Simulation summary

Cd5 Mg3 S8 (space group R3m, no. 160)
functional: r²SCAN
formation energy: -1.14 eV per atom

Al3 Pt5 (space group Cmmm, no. 65)
functional: optB86b-vdW
remark: doubtful: it includes the strain energy of another functional's geometry
formation energy: -0.90 eV per atom
lab value: Al3 Pt5 (Pbam): formation enthalpy -704 kJ/mol (quoted from the de Boer and Pretorius compilations)

In2 Mg1 (space group R32, no. 155)
functional: GGA-PBEsol
formation energy: -0.06 eV per atom

LiInRuH6 (space group P312)
functional: LDA
remark: doubtful: it includes the strain energy of another functional's geometry
formation energy: -0.22 eV per atom

LuNbS4 (space group P2/c)
functional: OFR2
formation energy: -1.43 eV per atom

Mg2Sc6FeCo3 (space group I4mm)
functional: GGA-PBEsol
formation energy: -0.24 eV per atom

Cd4 Mg2 S1 Se3 Te2 (space group C2, no. 5)
functional: GGA-PBEsol
formation energy: -0.69 eV per atom

F6 Pb1 Pd1 (space group R$\bar{3}$m, no. 166)
functional: HSE
remark: doubtful: it includes the strain energy of another functional's geometry
formation energy: -1.78 eV per atom

ScCuPtSn (space group F-43m)
functional: r²SCAN+rVV10
formation energy: -0.74 eV per atom

K2 O1 Rb4 Te2 (space group I4/mmm, no. 139)
functional: r²SCAN
formation energy: -1.19 eV per atom

Bi1 In1 Mg1 (space group F$\bar{4}$3m, no. 216)
functional: HSE
formation energy: -0.12 eV per atom

F6 Ge1 Mn1 (space group P$\bar{1}$, no. 2)
functional: vdW-DF2
remark: doubtful: it includes the strain energy of another functional's geometry
formation energy: -2.55 eV per atom

Pt3 Ru5 (space group Amm2, no. 38)
functional: HSE
formation energy: 0.11 eV per atom

Na1 Rb1 S2 Zn1 (space group C2/c, no. 15)
functional: GGA-PBEsol
formation energy: -1.03 eV per atom

Mo2PtS6 (space group C2/m)
functional: rev-vdW-DF2
remark: doubtful: it includes the strain energy of another functional's geometry
formation energy: -0.70 eV per atom

Mn2RuSi (space group F-43m)
functional: PET-OMat-S (machine-learned potential)
formation energy: -0.40 eV per atom

In4AlBi3Sb2 (space group C2)
functional: SevenNet-0 (machine-learned potential)
formation energy: -0.03 eV per atom

LaCuGa2Al (space group Imm2)
functional: HSE
remark: doubtful: it includes the strain energy of another functional's geometry
formation energy: -0.61 eV per atom

Ba1 Co1 P2 Rh1 (space group I$\bar{4}$m2, no. 119)
functional: GGA-PBEsol
formation energy: -0.95 eV per atom

As3 Ga4 P1 (space group Pmm2, no. 25)
functional: AM05
formation energy: -0.35 eV per atom

Mo3 V2 Zr1 (space group Cmmm, no. 65)
functional: HSE
remark: doubtful: it includes the strain energy of another functional's geometry
formation energy: 0.04 eV per atom

Ni1 Rh1 Ta1 Zn1 (space group I$\bar{4}$m2, no. 119)
functional: r²SCAN
formation energy: -0.43 eV per atom

Co4 Hf1 Si4 Ta1 (space group Cmmm, no. 65)
functional: mBEEF
formation energy: -0.57 eV per atom

CaIn2As2 (space group R-3m)
functional: GGA-PBEsol
formation energy: -0.58 eV per atom